First-principles data

At the HSE06 level, a gold substitutional on copper in chalcopyrite GaCuSe$_{2}$ (1 in every 10 substituted) shows a calculated largest energy gap near the Fermi level of 1.241 eV and a calculated energy of the lowest unoccupied state relative to the highest occupied state of 1.241 eV. Experiment gives undoped GaCuSe2 (chalcopyrite, I-42d) a band gap of 1.68 eV.

According to HSE06, Ga substituting for Cd in CdSiP2 (I-42d) (10% Ga) has a calculated largest energy gap near the Fermi level of 1.860 eV and a calculated energy of the lowest unoccupied state relative to the highest occupied state of 0.000 eV. Measurements on undoped CdSiP2 (I-42d) find a band gap of 2.2 eV.

At the HSE06 level, a neutral oxygen interstitial defect in SnGe$_{3}$Si$_{6}$ (Imm2) (30-site supercell) shows a calculated largest energy gap near the Fermi level of 0.683 eV and a calculated energy of the lowest unoccupied state relative to the highest occupied state of 0.683 eV.

According to HSE06, Al$_{3}$Ga$_{2}$InAs$_{6}$ (Pmm2) has a calculated largest energy gap near the Fermi level of 1.612 eV and a calculated energy of the lowest unoccupied state relative to the highest occupied state of 1.612 eV.

According to HSE06, Fe$_{4}$Bi$_{3}$LaO$_{12}$ (Pm) has a calculated largest energy gap near the Fermi level of 2.131 eV, a calculated energy of the lowest unoccupied state relative to the highest occupied state of 2.131 eV and a largest local magnetic moment (spin contribution) of 4.192 μ_B.

According to HSE06, a neutral Ga-on-In antisite in MgInGaTe4 (I-4) (35-atom cell) has a calculated largest energy gap near the Fermi level of 2.160 eV and a calculated energy of the lowest unoccupied state relative to the highest occupied state of 2.160 eV.

According to HSE06, a neutral nitrogen-site vacancy (next to 1 Ge and 3 Zr) in Zr$_{3}$Ge$_{2}$SiN$_{8}$ (Imm2) (28-site supercell) has a calculated largest energy gap near the Fermi level of 0.207 eV and a calculated energy of the lowest unoccupied state relative to the highest occupied state of 0.000 eV.

At the GAM level, a neutral tellurium antisite on the zinc site (site 2 of 5) in Zn$_{5}$S$_{3}$Te$_{2}$ (Cm) (30-site supercell) shows a calculated largest energy gap near the Fermi level of 0.788 eV and a calculated energy of the lowest unoccupied state relative to the highest occupied state of 0.788 eV.

According to N12-SX, Sr$_{2}$ZnAsBi (P$\bar{1}$) has a calculated largest energy gap near the Fermi level of 0.539 eV and a calculated energy of the lowest unoccupied state relative to the highest occupied state of 0.539 eV.

According to TASK, Ge$_{3}$Se$_{2}$Te (P3m1) has a calculated largest energy gap near the Fermi level of 0.782 eV and a calculated energy of the lowest unoccupied state relative to the highest occupied state of 0.782 eV.

According to DD-PBE0, a neutral Cd-on-Pb antisite (site 1 of 3) in Pb6CdTe7 (I4/mmm) (28-atom cell) has a calculated largest energy gap near the Fermi level of 0.450 eV and a calculated energy of the lowest unoccupied state relative to the highest occupied state of 0.450 eV.

At the PBEsol level, a selenium substitutional on tellurium (site 1 of 5) in ZnCd$_{2}$Mg$_{2}$Te$_{5}$ (Cm) (1 in every 15 substituted) shows a calculated largest energy gap near the Fermi level of 1.038 eV and a calculated energy of the lowest unoccupied state relative to the highest occupied state of 1.038 eV.

At the DD-r²SCANH level, a neutral sulfur-site vacancy in Zn$_{2}$MgSSe$_{2}$ (I$\bar{4}$m2) (54-site supercell) shows a calculated largest energy gap near the Fermi level of 2.894 eV and a calculated energy of the lowest unoccupied state relative to the highest occupied state of 2.894 eV.

According to HSE06, a neutral mercury-site vacancy in HgNaSe (C2/m) (24-site supercell) (remark: doubtful: the cell, or its vacuum, may be too small for this result) has a calculated largest energy gap near the Fermi level of 2.430 eV and a calculated energy of the lowest unoccupied state relative to the highest occupied state of 2.430 eV.

At the M06-SX level, a neutral selenium-site vacancy in Zn$_{2}$HgCdSe$_{4}$ (P$\bar{4}$2m) (32-site supercell) shows a calculated largest energy gap near the Fermi level of 2.167 eV and a calculated energy of the lowest unoccupied state relative to the highest occupied state of 2.167 eV.

According to HSE06, Ge$_{4}$MgSb$_{15}$Te$_{28}$ (P3m1) has a calculated largest energy gap near the Fermi level of 0.566 eV and a calculated energy of the lowest unoccupied state relative to the highest occupied state of 0.000 eV.